## MgZnNF (P-6m2)
PBE results
cell volume per atom: 12.3 Å³/atom

## ZnTe (zinc telluride) (P6_422, no. 181), (0001)-plane biaxial strain: +0.75%
bond-order (force field) results
remark: doubtful: it relaxed to a cell whose proportions differ from the given one's by over 8%
minimum optical phonon frequency ω_min at the Γ point (imaginary modes negative): 38.07 cm^-1

## ordered Mg0.5Zn0.5Se (R3m, no. 160)
RPBE results
minimum optical phonon frequency ω_min at the Γ point (imaginary modes negative): 61.95 cm^-1

## ordered In0.5Ga1.5O3 (R3, no. 146), -2.25% [0001] uniaxial strain
PBEsol results
electron effective mass: 0.20 mₑ

## ZrTi2SnS8 (C2/m, no. 12), under uniaxial strain of +3% in the [100] direction, other dimensions fixed
PBE+D3(BJ) results
near-Fermi-level density of states (DOS, window half-width ≈ 0.4 eV): 0.146 states/eV per atom
energy difference ΔE with respect to the unstrained lattice: 1.676 meV atom⁻¹
σ (uniaxial, tension positive): 1.002 GPa

## B20 nickel monosilicide, +2% [001] uniaxial strain
PBE results
near-Fermi-level density of states (DOS, window half-width ≈ 0.2 eV): 0.347 states/eV per atom
energy difference ΔE with respect to the unstrained lattice: 1.186 meV atom⁻¹
σ (uniaxial, tension positive): 1.618 GPa

## Cs2Zn3N2Te (P6/mmm, no. 191)
LDA results
enthalpy of formation: -0.25 eV/atom

## Hf2ZrNbO8 (Pmm2, no. 25), (001)-plane biaxial strain: +1.5%
PBE results
energy difference ΔE with respect to the unstrained lattice: 8.258 meV atom⁻¹
mean in-plane normal stress in the tension-positive convention: 8.033 GPa

## SrCaCd4As4 (C2/m)
PBEsol results
cell volume per atom: 24.2 Å³/atom

## Ta4C5 (I4/m, no. 87), (001)-plane biaxial strain: -1%
LDA results
near-Fermi-level density of states (DOS, window half-width ≈ 0.2 eV): 0.388 states/eV per atom

## fluorite lead fluoride
AM05 results
cell volume per atom: 17.4 Å³/atom
measured: volume 17.38 Å³/atom (diffraction)

## rutile-type silica
PET-MAD-S 1.6 (machine-learned potential) results
cell volume per atom: 7.8 Å³/atom
measured: volume 7.75 Å³/atom (diffraction)

## Ge2ZrSiO6 (P4/mmm, no. 123)
SevenNet-0 (machine-learned potential) results
remark: without LO-TO splitting
ω_max(Γ): 961 cm^-1

## NbP (niobium phosphide) (P6_3/mmc, no. 194), initially wurtzite
PBEsol results
cell volume per atom: 18.9 Å³/atom

## ordered Si0.5Ge0.5 (R3m, no. 160), (0001)-plane biaxial strain: +0.5%
PBEsol results
remark: without LO-TO splitting
ω_max(Γ): 456 cm^-1
measured: Si0.5Ge0.5 (diamond-type random alloy, Fd-3m): highest zone-centre phonon 490 cm⁻¹ (film, 300 K, Raman scattering)

## ordered PtS1.5Se0.5 (P3m1, no. 156), using the Sn2S3Se cell parameters
r²SCAN+rVV10 results
mh* (harmonic average over directions): 1.771 mₑ

## InGa2N3 (Cm, no. 8), under uniaxial strain of -3% in the [010] direction, other dimensions fixed
GFN1-xTB (tight binding) results
energy difference ΔE with respect to the unstrained lattice: 6.436 meV atom⁻¹
σ (uniaxial, tension positive): -5.027 GPa

## rocksalt zirconium nitride
AM05 results
near-Fermi-level density of states (DOS, window half-width ≈ 0.2 eV): 0.328 states/eV per atom
⟨vF⟩: 10.33 10⁵ m/s

## NbOCl3 (niobium oxytrichloride) (P-42_1m, no. 113), +2.4% [100] uniaxial strain
r²SCAN+D3(BJ) results
cell volume per atom: 23.1 Å³/atom
measured: unstrained NbOCl3 (P-421m): volume 23.43 Å³/atom (diffraction)

## ordered GaP0.5As0.5 (Pmn2_1, no. 31), (001)-plane biaxial strain: -2%
PBEsol results
remark: doubtful: the k-points may have missed a band edge, or a crossing of bands
electron effective mass: 0.07 mₑ

## Th3Ge2 (P4/mbm), -2.25% biaxial strain in the (001) plane, other dimensions held
r2SCAN results
average nearest-neighbor distance ⟨dNN⟩: 2.897 Å
d_min(Th–first shell): 3.055 Å
longest Th bond length in the first coordination shell: 3.548 Å

## ordered SrZr0.5Hf0.5O3 (Pmm2, no. 25)
vdW-DF-C09 results
calculated E_gap: 3.45 eV

## perovskite gadolinium chromite
PBE+U results
total magnetic moment per atom: 0.00 μB per atom

## C40 tantalum disilicide, (11-20)-plane biaxial strain: -1.5%
MACE-MPA-0 (machine-learned potential) results
cell volume per atom: 14.2 Å³/atom
measured: unstrained TaSi2 (P6422): volume 14.47 Å³/atom (diffraction)